Computed values

According to PBEsol, the (11-20) facet of InAlNSb (P3m1) (3.9 Å thick) has a computed E_gap of 1.49 eV.

At the mBJ level, CsKGe2I6 (R3m) shows a computed E_gap of 1.28 eV.

At the PBEsol level, the (001) surface of WMo2 (Cmcm) (8.9 Å film) shows a computed E_gap of 0.00 eV.

At the PBEsol0 level, an atomically thin sheet of BiSc3Se2TeS3 shows a computed E_gap of 2.42 eV.

At the LDA level, the (100) facet of HfSnO4 (Cmmm) (6.8 Å thick) shows a computed E_gap of 1.72 eV.

According to HSE06, β-quartz germanium oxide has a computed E_gap of 4.92 eV. Experimentally, GeO2 (rutile, P42/mnm) has a band gap of 4.68 eV.

At the HSE06@PBE level, a sheet of WMo2S6 (Cm) (2 layers) shows a computed E_gap of 1.80 eV.

At the HSE06@PBE level, an atomically thin sheet of 4H-tin(IV) sulfide (1-layer) shows a computed E_gap of 2.39 eV. Experiment gives bulk SnS2 (4-layer polytype, P63mc) a band gap of 2.22 eV (optical absorption).

According to HSE06, In3GaP4 (Amm2) has a computed E_gap of 1.49 eV. In experiments on In0.75Ga0.25P (P63mc), the band gap is 1.6 eV (nanostructure, 10 K, photoluminescence assigned to band-to-band emission).

According to HSE06, an atomically thin sheet of 3R-molybdenum(IV) selenide (1-layer) (remark: doubtful: the step to a band edge, which was taken from another method's bands, may not hold here) has a computed E_gap of 2.13 eV. Experimentally, MoSe2 (R3m) has an optical gap of 1.54 eV (nanostructure, 1 layer, photoluminescence).

At the r²SCAN level, the (11-20) surface of 2H-SiC (P63mc) (4.6 Å film, hydrogen-capped) shows a computed E_gap of 4.10 eV. In the lab, bulk SiC (2H, P63mc) shows a band gap of 3.2 eV.

According to LDA, an atomically thin sheet of 1T-hafnium(IV) selenide (1-layer) has a computed E_gap of 0.34 eV. In the lab, bulk HfSe2 (P-3m1) shows a band gap of 1.1 eV.